{"compound": "triclinic Ca₂Cl₇Li₃", "space_group": "#2", "method": "DFT-HSE06", "calculated E_g [eV]": 7.13}
{"compound": "orthorhombic B₂MoSc", "space_group": "#62", "method": "DFT-PBEsol", "mean linear thermal expansion coefficient at 300 K (full QHA, PBEsol) [×10⁻⁶ K⁻¹]": 6.1, "PBEsol percentage of the other modes' thermal expansion cancelled at 300 K by phonons that stiffen on expansion [%]": 0.0}
{"compound": "trigonal BaMg₂N₂", "space_group": "#164", "method": "DFT-HSE06", "calculated E_g [eV]": 1.94}
{"compound": "Li4PdF2", "space_group": "I4/mmm", "method": "DFT-r2SCAN", "ρ [g/cm^3]": 3.75, "atomisation energy per atom [eV atom⁻¹]": 3.61, "electronic DOS g(E_F) [per eV per atom]": 0.156}
{"compound": "orthorhombic Ca₂In", "space_group": "#62", "method": "DFT-r2SCAN", "ρ [g/cm^3]": 3.36, "decomposition energy (negative if stable) [meV/atom]": -2, "atomisation energy per atom [eV atom⁻¹]": 2.66, "electronic DOS g(E_F) [per eV per atom]": 0.65}
{"compound": "tetragonal PoSnZr", "space_group": "#129", "method": "phonons alone in r2SCAN, at 300 K", "electron MFP at 300 K from r²SCAN [nm]": 19.1}
{"compound": "hexagonal CeCoSi", "space_group": "#189", "method": "DFT-r2SCAN", "enthalpy of formation [eV atom⁻¹]": -0.54}
{"compound": "tetragonal BiLa₂N", "space_group": "#129", "method": "r2SCAN+rVV10", "magnetization M [μB/atom]": 0.00}
{"compound": "cubic Cl₆KScTl₂", "space_group": "#225", "method": "DFT-r2SCAN", "ρ [g/cm^3]": 3.79, "atomisation energy per atom [eV atom⁻¹]": 3.57}
{"compound": "YO", "space_group": "Fm-3m", "method": "DFT-r2SCAN", "magnetization M [μB/atom]": 0.00}
{"compound": "rhombohedral NaSc₄Se₅", "space_group": "#160", "method": "r2SCAN+rVV10", "V/N [Å3/atom]": 21.3}
{"compound": "HgI2", "space_group": "P-3m1", "method": "r2SCAN+rVV10", "enthalpy of formation [eV atom⁻¹]": -0.29, "measured": "HgI2 (tetragonal, P42/nmc): formation enthalpy = -105.4 kJ/mol, or -0.3641 eV/atom (298 K)"}
{"compound": "cubic thallium monofluoride", "space_group": "#225", "method": "rev-vdW-DF2", "V/N [Å3/atom]": 22.0, "measured": "TlF (Pma2): volume = 20.52 Å³/atom (diffraction)"}
{"compound": "monoclinic I₃O₆RbTl₂", "space_group": "#8", "method": "DFT-HSE06", "calculated E_g [eV]": 2.99}
{"compound": "orthorhombic As₄Ba₄CdZn", "space_group": "#23", "method": "DFT-HSE06", "calculated smallest direct gap [eV]": 1.33}
{"compound": "Li3PbSb3Te7", "space_group": "R3", "method": "r2SCAN+rVV10", "ρ [g/cm^3]": 6.05, "decomposition energy (negative if stable) [meV/atom]": 19, "atomisation energy per atom [eV atom⁻¹]": 2.92}
{"compound": "spinel zinc aluminum selenide", "method": "the Wannier-Mott model (on r2SCAN's masses and permittivity)", "Wannier-Mott exciton radius [Å]": 35.8, "E_b (Wannier-Mott) [eV]": 0.029}
{"compound": "trigonal C₃SnTi₄", "space_group": "#156", "method": "DFT-r2SCAN", "magnetization M [μB/atom]": 0.00}
{"compound": "orthorhombic InNYb₂", "space_group": "#63", "method": "DFT-r2SCAN", "remark": "the magnetic order is undecided", "magnetization M [μB/atom]": 0.14}
{"compound": "BaCo2O4", "space_group": "P21/m", "method": "r2SCAN+U", "V/N [Å3/atom]": 12.3}
{"compound": "tetragonal CaCsP", "space_group": "#129", "method": "r2SCAN+rVV10", "magnetization M [μB/atom]": 0.00}
{"compound": "cubic BiCoZr", "space_group": "#216", "method": "DFT-r2SCAN", "V/N [Å3/atom]": 19.7}
{"compound": "hexagonal KNbO₂", "space_group": "#194", "method": "DFT-r2SCAN", "ρ [g/cm^3]": 5.39, "decomposition energy (negative if stable) [meV/atom]": 12, "atomisation energy per atom [eV atom⁻¹]": 5.57}
{"compound": "cubic AuHfLiZn", "space_group": "#216", "method": "DFT-r2SCAN", "magnetization M [μB/atom]": 0.00}
{"compound": "tetragonal BaSi₂Zn₂", "space_group": "#139", "method": "DFT-r2SCAN", "electrical resistivity due to phonon scattering at 300 K in the direction of highest conductivity, calculated with r²SCAN [micro-ohm cm]": 20.50, "resistivity anisotropy ρ_max/ρ_min (r2SCAN)": 1.59, "phonon-limited resistivity at 77 K from the Ziman formula (r2SCAN) [micro-ohm cm]": 3.37, "r2SCAN phonon-limited TCR at 300 K [% per K]": 0.372, "r2SCAN Drude scattering time τ at 300 K [fs]": 13.8, "plasma energy ħω_p (r2SCAN) [eV]": 3.90}
{"compound": "orthorhombic GeI₄Sn", "space_group": "#25", "method": "DFT-HSE06", "calculated smallest direct gap [eV]": 1.43, "calculated energy gap including spin-orbit interaction [eV]": 0.98}
{"compound": "tetragonal lithium yttrium tetrafluoride", "space_group": "#125", "method": "r2SCAN, an upper bound", "potential well depth ΔE of the polar state [meV/atom]": 0.0, "ferroelectric switching barrier [meV/atom]": 0.0}
{"compound": "monoclinic BiRbS₂", "space_group": "#14", "method": "r2SCAN+rVV10", "V/N [Å3/atom]": 28.7}
{"compound": "orthorhombic AuMg₂Sr", "space_group": "#63", "method": "r2SCAN, from the optical spectrum", "free-carrier plasma energy [eV]": 4.31}
{"compound": "tetragonal CuGaGe₂P₄", "space_group": "#82", "system": "temperature: 300", "method": "Boltzmann equation in PET-MAD, on a structure that the potential relaxed and DFT didn't", "average phonon thermal conductivity at 300 K from Boltzmann transport with an ML potential [W/mK]": 34.01, "lattice thermal conductivity along the most conductive direction at 300 K from the Boltzmann transport equation with a machine-learned potential [W/mK]": 34.35, "MLIP-BTE phonon thermal conductivity at 300 K, minimised over all directions [W/mK]": 33.31, "MLIP-based Boltzmann-transport lattice thermal conductivity anisotropy (highest/lowest direction) at 300 K": 1.03, "isotopically pure mean κ_L at 300 K (MLIP, BTE) [W/mK]": 35.92, "average phonon linewidth-to-frequency ratio at 300 K from the Boltzmann transport equation with a machine-learned interatomic potential [%]": 0.9}
{"compound": "cubic F₃HgSc", "space_group": "#221", "method": "rev-vdW-DF2", "magnetization M [μB/atom]": 0.00}
{"compound": "monoclinic Cl₂NbO₄Ta", "space_group": "#6", "method": "a calculation of effective masses (r2SCAN on HSE06+D3's structure, without spin-orbit coupling)", "m_h* along the heaviest direction [m₀]": 5.83, "vertical energy spacing from the valence band edge to the next band below [eV]": 0.47, "minimum energy separation to the next conduction band for states near the CBM [eV]": 0.49, "smallest separation ΔE_min to the next band for near-edge hole states [eV]": 0.02}